{"formula": "ordered Mg₀.₃₇₅Cd₀.₅Hg₀.₁₂₅Te", "sg": "Pm", "xc": "DFT (LDA)", "average of the 4 shortest interatomic distances from the Te site [Å]": 2.777}
{"formula": "AuInK₆S₄", "sg": "R3̄", "xc": "PET-OMat-S (machine-learned potential)", "C44 [GPa]": 5.75}
{"formula": "TaSi₄C₅", "sg": "R3m", "xc": "PET-OMat-S (machine-learned potential)", "ΔHf [eV atom⁻¹]": -0.11}
{"formula": "Hf₃Ca₃Si₂C₂", "sg": "P4̄m2", "xc": "WC", "density of states within about 0.2 eV of the Fermi energy [states/eV per atom]": 0.492}
{"formula": "AlTb₃", "sg": "Pm3̄m", "case": "[111] axis strained uniaxially by -2%", "xc": "rSCAN", "calculated bandgap energy [eV]": 0.00}
{"formula": "SnAuCu", "sg": "I4/mmm", "xc": "DFT-PBE", "lattice parameter a [Å]": 4.169, "cell parameter along the c axis [Å]": 12.96, "volumetric mass density [g/cc]": 11.19, "mean distance to the closest neighbouring atom [Å]": 2.714, "shortest Cu–X distance (X in the first shell) [Å]": 2.682, "largest Cu–ligand distance in the first coordination shell [Å]": 2.948}
{"formula": "CsAuBr2Cl", "sg": "Cm", "case": "at 1 GPa", "xc": "DFT-PBEsol", "lattice parameter a [Å]": 10.53, "b-axis length [Å]": 10.62, "cell parameter along the c axis [Å]": 7.555, "volumetric mass density [g/cc]": 5.754, "mean distance to the closest neighbouring atom [Å]": 2.681, "shortest Cl–X distance (X in the first shell) [Å]": 2.339}
{"formula": "ordered Sn₀.₅Si₀.₅O₂", "sg": "C2", "xc": "MACE-MPA-0+D3(BJ) (machine-learned potential)", "compression modulus [GPa]": 27}
{"formula": "Sn₄Cd₄CuAu", "sg": "C2", "xc": "MACE-MPA-0 (machine-learned potential)", "remark": "without LO-TO splitting", "highest-frequency Γ mode without LO–TO splitting [1/cm]": 148}
{"formula": "wurtzite BeTe", "xc": "DFT-PBE", "total energy per atom referenced to the zinc-blende (B3) structure [meV/atom]": 5.27}
{"formula": "berthierite (FeSb₂S₄)", "xc": "DFT-PBEsol", "average volume per atom [Å^3/atom]": 18.9, "experiment": "volume 21.77 Å³/atom (diffraction)"}
{"formula": "InSbSeTe₂", "case": "2D form, in-plane εxx = εyy = -1%", "xc": "DFT-PBE", "energy relative to the unstrained structure [meV/atom]": 1.900, "mean in-plane 2D stress (positive = tensile) [N/m]": -0.813}
{"formula": "ordered VS₁.₅Te₀.₅", "sg": "P3m1", "xc": "DFT (LDA)", "magnetic moment per atom [μ_B/atom]": 0.19}
{"formula": "CrTi₂Zr₂N₅", "sg": "Immm", "case": "+4.5% strain along [100], no Poisson relaxation", "xc": "DFT-PBEsol", "magnetic moment per atom [μ_B/atom]": 0.28}
{"formula": "ScB₃N₄", "sg": "Pmm2", "case": "constrained to the AlB₃N₄ lattice", "xc": "PBE+D3(BJ)", "mean distance to the closest neighbouring atom [Å]": 1.491, "average of the 3 shortest interatomic distances from the Sc site [Å]": 1.756}
{"formula": "ordered In₀.₅Ga₀.₅N", "sg": "Cm", "xc": "DFT-PBEsol", "hole conductivity effective mass (directional harmonic mean) [m0]": 0.176}
{"formula": "beta-Al₂Ca₃N₄", "xc": "PET-OMat-S (machine-learned potential)", "average volume per atom [Å^3/atom]": 13.6, "experiment": "volume 13.42 Å³/atom (293 K, diffraction)"}
{"formula": "ZnCaNI", "sg": "R3m", "xc": "DFT-r2SCAN", "calculated minimum vertical band gap [eV]": 0.712}
{"formula": "Ba2LaNbS6", "sg": "C2/m", "case": "+1.6% biaxial strain in the (001) plane", "xc": "DFT-PBE", "lattice parameter a [Å]": 12.63, "b-axis length [Å]": 7.339, "cell parameter along the c axis [Å]": 7.372, "volumetric mass density [g/cc]": 4.174, "mean distance to the closest neighbouring atom [Å]": 2.644, "shortest S–X distance (X in the first shell) [Å]": 2.461}
{"formula": "2H-CuInO2", "sg": "P63/mmc", "case": "+3% uniaxial strain along [0001]", "xc": "DFT-PBEsol", "energy relative to the unstrained structure [meV/atom]": 9.243, "longitudinal stress in uniaxial tension (+) or compression (−) [GPa]": 7.465}
{"formula": "ordered Sn₀.₁Si₀.₄Ge₀.₅", "sg": "Cm", "case": "[001] axis strained uniaxially by -3%", "xc": "HSE06@PBE", "calculated bandgap energy [eV]": 0.68}
{"formula": "Pt₃Pd₃CoMn", "sg": "Pmm2", "xc": "DFT-PBE", "lattice parameter a [Å]": 3.894, "b-axis length [Å]": 3.894, "cell parameter along the c axis [Å]": 7.819, "volumetric mass density [g/cc]": 14.26, "mean distance to the closest neighbouring atom [Å]": 2.738, "shortest Pd–X distance (X in the first shell) [Å]": 2.733}
{"formula": "HfTi₂CN₂", "sg": "P3m1", "xc": "PET-OMAD-S (machine-learned potential)", "Hill-averaged shear modulus GH [GPa]": 167.3, "aggregate Young's modulus Y (VRH) [GPa]": 410.4, "C11 [GPa]": 462.4, "C12 [GPa]": 131.1, "C13 [GPa]": 156.2, "C33 [GPa]": 434.6}
{"formula": "AlGa₅N₅P", "sg": "P3m1", "xc": "MACE-MPA-0 (machine-learned potential)", "ΔHf [eV atom⁻¹]": -0.53}